NbW3S5Se3 (Pm), +0.75% (001) biaxial strain
functional: PBE+D3(BJ)
lattice constant a: 5.642 Å
cell length b: 3.258 Å
lattice parameter c: 12.27 Å
ρ: 7.672 g/cm³
average nearest-neighbor distance: 2.452 Å
d_min(Nb–first shell): 2.444 Å

InGaO3 (P63/mmc)
functional: GGA-PBE
volume: 12.0 A^3/atom
measured: volume = 11.42 Å³/atom (diffraction)